Simulation summary

DFT (PBEsol) gives Ba2TiRuO6 (#225) (I4/m symmetry prior to optimization) a calculated energy gap of 0.00 eV. hybrid DFT (HSE06) gives lead metagermanate (PbGeO3) (#221) (uniaxially strained by +1% along [001]) a calculated energy gap of 0.84 eV. In experiments on PbGeO3 (phase not stated), the optical gap is 3.94 eV (powder, nanostructure, flower-like microstructures of nanorods 100-300 nm wide, optical absorption edge). HSE06@PBE gives M'-yttrium orthotantalate ((010) in-plane biaxial strain of +2%) a calculated energy gap of 5.89 eV. In the lab, YTaO4 (P2/c) shows an optical gap of 5.1 eV (at an unstated temperature, from absorption and luminescence, on a powder). hybrid DFT (HSE06) predicts that LiScS2 (R-3m) (-3% biaxial strain in the (0001) plane, other dimensions held) has a calculated energy gap of 2.06 eV. PBE+D4 predicts that MgCd3Zn2S6 (#156) (uniaxially strained by +1.5% along [1-100]) has a calculated energy gap of 1.33 eV. DFT (r2SCAN) gives Al2Cu (#139) (under 9 GPa) a calculated energy gap of 0.00 eV. Experimentally, Al2Cu (Al2Cu type, I4/mcm) at ambient pressure has a band gap of 0 eV (a metal, no gap). WC predicts that ScRuFe2O6 (#146) has a calculated energy gap of 0.00 eV. DFT (PBEsol) gives Rb2Pd3Se4 (#70) (uniaxial strain ∥ [010]: +1%, transverse dimensions constant) a calculated energy gap of 0.87 eV. DFT (PBE) predicts that tantalum(V) oxide (Ta2O5) (#59) ((001) in-plane biaxial strain of -1%) has a calculated energy gap of 2.46 eV. When unstrained Ta2O5 (phase not stated) is measured, the band gap is 4.0 eV (approximate). HSE06@PBE predicts that beta-trisilicon tetranitride has a calculated energy gap of 5.80 eV. Measurements on Si3N4 (amorphous) find a band gap of 5.0 eV (298 K). PBEsol+D3 predicts that BeZn3Te4 (Cm) (+3% uniaxial strain along [001]) has a calculated energy gap of 1.50 eV. hybrid DFT (HSE06) predicts that SnSTe (F-43m) (on the lattice of MoSTe) has a calculated energy gap of 0.00 eV. GLLB-SC gives Mg6SnZnSe8 (#12) ((001) in-plane biaxial strain of -3%) a calculated energy gap of 0.70 eV. DFT (PBEsol) predicts that Ba2Hf2P3Cl3 (#187) ((0001) in-plane biaxial strain of -1.5%) has a calculated energy gap of 0.00 eV. HSE06@PBE gives SrPbHf2O6 (#121) a calculated energy gap of 4.67 eV. LAK gives RuCo7 (#35) a calculated energy gap of 0.00 eV.